[DFT (PBEsol)] tetragonal InKSe2 [I4/mcm]: calculated density = 4.663 g cm⁻³, average nearest-neighbour interatomic distance = 2.823 Å, a = 8.025 Å, length of lattice vector c = 6.898 Å, average nearest-neighbor distance at the 10-coordinate K site = 3.434 Å
[DFT (PBEsol)] tetragonal AgNaBr2 [P4/mmm]: calculated density = 5.037 g cm⁻³, average nearest-neighbour interatomic distance = 2.881 Å, average bond length from Ag to its 6 closest atoms = 2.883 Å, average bond length from Na to its 6 closest atoms = 2.883 Å
[DFT (PBEsol)] LiBeAs [P4/nmm]: calculated density = 3.515 g cm⁻³, average nearest-neighbour interatomic distance = 2.432 Å, a = 3.728 Å, length of lattice vector c = 6.179 Å, average nearest-neighbor distance at the 4-coordinate As site = 2.324 Å; vs experiment: density = 3.41 g/cm³ (ZrSiS type, single crystal), a = 3.749, c = 6.219 Å (diffraction)
[DFT (PBEsol)] Cu3Au [Fm-3m]: calculated density = 12.48 g cm⁻³, average nearest-neighbour interatomic distance = 2.558 Å, a = 5.909 Å, average nearest-neighbor distance at the 8-coordinate Cu site = 2.558 Å
[DFT (PBEsol)] body-centered cubic Na: calculated density = 1.051 g cm⁻³, average nearest-neighbour interatomic distance = 3.613 Å, a = 4.172 Å, average nearest-neighbor distance at the 8-coordinate Na site = 3.613 Å; vs experiment: density = 966 kg/m³, a = 4.3 Å (298 K)
[DFT (PBEsol)] MgSiN2 [R-3m]: calculated density = 3.959 g cm⁻³, average nearest-neighbour interatomic distance = 1.985 Å, a = 2.831 Å, length of lattice vector c = 14.57 Å, average nearest-neighbor distance at the 6-coordinate Si site = 1.928 Å; vs experiment: a = 2.838, c = 14.558 Å (powder); MgSiN2 (Pna21): density = 3.12 g/cm³ (X-ray density, X-ray powder diffraction)
[DFT (PBEsol)] BN [F-43m]: calculated density = 3.511 g cm⁻³, average nearest-neighbour interatomic distance = 1.562 Å, a = 3.607 Å, average nearest-neighbor distance at the 4-coordinate N site = 1.562 Å; vs experiment: density = 3.5 g/cm³ (cubic (zincblende), X-ray lattice constant), a = 3.615 Å (cubic (fcc))
[DFT (PBEsol)] B1 LaS, -2.4% biaxial strain in the (001) plane: calculated density = 6.061 g cm⁻³, average nearest-neighbour interatomic distance = 2.833 Å, minimum first-shell coordination distance d_min of S = 2.833 Å, maximum first-shell S–neighbour separation r_max = 2.917 Å, εzz (z normal to the (001) plane) = 0.502 %; vs experiment: unstrained LaS (cubic, Fm-3m): density = 5.61 g/cm³ (298 K)
[DFT (PBEsol)] cubic AlSb [F-43m], +1.5% biaxial strain in the (001) plane: calculated density = 4.175 g cm⁻³, average nearest-neighbour interatomic distance = 2.679 Å, minimum first-shell coordination distance d_min of Al = 2.679 Å, maximum first-shell Al–neighbour separation r_max = 2.679 Å, εzz (z normal to the (001) plane) = -1.514 %; vs experiment: unstrained AlSb (zinc blende, F-43m): density = 4.24 g/cm³
[DFT (PBEsol)] Al2PSb [P-4m2]: calculated density = 3.510 g cm⁻³, average nearest-neighbour interatomic distance = 2.470 Å, a = 4.101 Å, length of lattice vector c = 5.814 Å, average nearest-neighbor distance at the 4-coordinate Sb site = 2.611 Å
[r2SCAN meta-GGA] CdTe [P63/mmc]: calculated density = 6.990 g cm⁻³, average nearest-neighbour interatomic distance = 3.055 Å, a = 4.311 Å, length of lattice vector c = 7.085 Å, minimum nearest-neighbour distance for Cd = 3.055 Å; vs experiment: CdTe (F-43m): density = 5.86 g/cm³ (300 K)
[DFT (PBEsol)] orthorhombic ordered Zr0.75Ti0.25O2 [C222]: calculated density = 4.610 g cm⁻³, average nearest-neighbour interatomic distance = 2.008 Å, a = 5.568 Å, cell length b = 10.43 Å, length of lattice vector c = 5.577 Å, average bond length from Ti to its 6 closest atoms = 1.979 Å
[DFT (PBEsol)] W4Nb [R-3m]: calculated density = 17.21 g cm⁻³, average nearest-neighbour interatomic distance = 2.738 Å, a = 4.487 Å, length of lattice vector c = 13.75 Å, average nearest-neighbor distance at the 8-coordinate Nb site = 2.755 Å
[DFT (PBEsol)] trigonal GaYN2 [P3m1]: calculated density = 5.304 g cm⁻³, average nearest-neighbour interatomic distance = 2.019 Å, a = 3.518 Å, length of lattice vector c = 5.452 Å, average nearest-neighbor distance at the 4-coordinate Ga site = 2.049 Å
[DFT (PBEsol)] AuPd2AgSn2 [P-3m1]: calculated density = 11.87 g cm⁻³, average nearest-neighbour interatomic distance = 2.731 Å, a = 4.647 Å, length of lattice vector c = 5.647 Å, average nearest-neighbor distance at the 6-coordinate Ag site = 2.953 Å
[DFT (PBEsol)] cubic Zn4Li4PN3 [P-43m]: calculated density = 4.576 g cm⁻³, average nearest-neighbour interatomic distance = 2.180 Å, a = 5.085 Å, average bond length from P to its 8 closest atoms = 2.304 Å, average bond length from N to its 8 closest atoms = 2.170 Å